Computed values

Task: estimate the DFT-PBEsol result for AsBa2Cu2P in P-6m2 (remark: doubtful: two programs disagree under PBEsol).
Answer: RI at 193 nm 1.479

Q: What does hybrid DFT (HSE06) give for Zn2CrS4 in Fmm2?
A: The computed band gap Eg is 2.09 eV.

Q: What does DFT (r2SCAN) give for C3N6Y2 in R-3c (biaxially strained by +1.2% in the (0001) plane)?
A: The volume is 16.5 Å³/atom.

Task: estimate the DFT-PBEsol result for BGaSb2 in R3m (at the lattice parameters of InBSb2).
Answer: electronic DOS in a window of about ±0.2 eV centered on the Fermi energy 0.116 states/eV per atom

Task: estimate the PBEsol+DMFT result for C2FeSc in Amm2.
Answer: highest long-lived on-site d-electron moment in the paramagnetic (PM) phase 0.505 Bohr magnetons, largest instantaneous d-shell magnetic moment 1.780 Bohr magnetons and mass enhancement factor 1.508

Task: estimate the DFT (r2SCAN) result for N2SeU2 in P-3m1.
Answer: volume 18.0 Å³/atom

Task: estimate the DFT (LDA) result for CaK2O7Ta2 in I4/mmm.
Answer: Debye temperature from elastic wave velocities 453.2 K

Task: estimate the MN15-L result for AlIrO4 in I41md (+2% [110] uniaxial strain).
Answer: electronic DOS in a window of about ±0.4 eV centered on the Fermi energy 0.286 states/eV per atom

Q: What does rVV10 give for C8H8Br4 in P21/c (biaxially strained by +1.5% in the (001) plane)?
A: The volume is 13.2 Å³/atom.
In experiments on unstrained C8H8Br4 (P21/c), the volume is 13.40 Å³/atom (173 K, diffraction).

Task: estimate the DFT (LDA) result for MoNiV2 in P4/mmm.
Answer: electronic DOS in a window of about ±0.2 eV centered on the Fermi energy 1.287 states/eV per atom and average electron speed at the Fermi level 2.402 10⁵ m/s

Task: estimate the DFT-PBEsol result for CuHg2InSe4 in Cm.
Answer: ΔEf -0.30 eV per atom

Q: What does PBEsol+DMFT give for C54 Ge2Ti in Fddd (biaxially strained by -0.5% in the (010) plane)?
A: The highest long-lived on-site d-electron moment in the paramagnetic (PM) phase is 0.103 Bohr magnetons, the largest instantaneous d-shell magnetic moment is 1.637 Bohr magnetons and the mass enhancement factor is 1.113.